We ran DFT-LDA on a 2D sheet of molybdenum(IV) telluride (MoTe2) (bilayer, parallel stacking, Te over Te) and found that its theoretical smallest valence-to-conduction band gap at the same k-point is 1.188 eV.
We ran DFT (PBE) on Pb2GeSn (P3m1, no. 156) and found that its atomic volume is 37 Å³ per atom.
As measured, LaAlO3 (perovskite, R-3c) has a band gap of 5.6 eV. We ran HSE06 hybrid DFT on cubic LaAlO3 (Pm-3m) and found that its theoretical energy band gap is 4.8 eV.
Experimentally, Ag2F (P-3m1) has a volume of 14.56 Å³/atom (diffraction). We ran AM05 on anti-CdI2-type disilver monofluoride and found that its atomic volume is 15 Å³ per atom.